DFT results

compound	space group	system	functional	remark	magnetization M [μB/atom]	experiment
L21 Co2FeGe	-	-	DFT-PBEsol	-	1.36	saturation moment per atom = 1.435 μB (full-Heusler)
AlCoCu	P3m1	in the CoAgAl lattice	DFT-PBE	-	0.43	-
MoReS3Te	P3m1	1 GPa	PBE+D3(BJ)	-	0.06	-
Co6Ge4P2Sr3	Immm	-	DFT-PBE	-	0.10	-
Br3CuPRb4	P-6m2	-	DFT-PBE	-	0.01	-
Pd3Ni	C2/c	-	DFT (LDA)	-	0.46	-
Fe7Co	Cmmm	+3.6% shear strain between [010] and [001]	DFT-PBE	-	2.30	-
B2 NiMn	Pm-3m	-	DFT-PBEsol	-	2.15	-
TiSi2C2Sn	P3m1	-	DFT-PBEsol	-	0.10	-
AgCrO2	C2/m	+1.5% biaxial strain in the (010) plane, other dimensions held	DFT (LDA)	-	0.00	-
BaNi2O8V2	R-3	-	DFT-PBEsol	-	0.00	-
groutite (HMnO2)	-	input cell: Pmc21, No. 26	PBE+U	not the ground state	1.00	-